At the r2SCAN+rVV10 level, MgNi4S5 (P-6m2) shows a mass density of 4.79 g/cm3, an energy above the lowest-energy combination of other phases of 16 meV/atom and an atomisation energy per atom of 4.41 eV atom⁻¹.

According to r2SCAN, silica (C2/m) has a volume of 8.2 Å³/atom. In experiments on SiO2 (P3121), the volume is 12.58 Å³/atom (diffraction).

At the r2SCAN level, the (10-17) surface of Mn2Co4Si (R-3m) shows a specific surface energy of 1.96 J/m².

At the r2SCAN level, SrZr2VN5 (Cmc21) shows a volume of 12.5 Å³/atom.

According to r2SCAN, SrRu2O6 (P-31m) (bands: r2scan) has a frontier d-band width W of 2.36 eV, a largest hopping integral in the frontier d bands of 0.373 eV, a dimension of the network formed by the dominant hoppings tij of 2 and a spread of the on-site energies of the frontier d orbitals of 0.22 eV.

According to r2SCAN, Be4N2Se (Fd-3m) has a magnetization M of 0.00 μB/atom.

According to the RPA on the spins' coupling (on r2SCAN+U's orbitals), Fe8O9(OH)6 (C2) has a RPA energy difference ΔE = E(AFM) − E(FM) of -183 meV per magnetic atom.

According to r2SCAN, Mg2TcO4(1 0 0) (Imm2) has a specific surface energy of 1.77 J/m².

According to r2SCAN, Rh4GeTe3 (Cmcm) has a bulk modulus of 136 GPa.

According to r2SCAN+rVV10, MgV2Se3 (P63/mcm) has a bulk modulus of 81 GPa.

According to r2SCAN+rVV10, TaVSbTe6 (P-3) (remark: the magnetic order is undecided) has a largest atom-resolved magnetic moment of 1.98 μ_B, a Js of 0.00 T, an abs(P(EF)) of 0.00 % and an energy by which FM order is favored over the best competing order of -3 meV per magnetic atom.

At the r2SCAN+D4 level, sulfur(0 1 0) (Pnnm) shows a specific surface energy of 0.12 J/m².